Simulation summary

VAlBi (P3112), (0001) surface, 4.8 Å film | GGA-PBE | mean distance to the nearest neighbour 2.562 Å | distance between the film's outermost nuclei 3.556 Å | shortest distance between two atoms 2.253 Å
GaCl2 (Pnna) | r²SCAN | volume 27.8 Å³/atom [observed: volume 27.92 Å³/atom (diffraction)]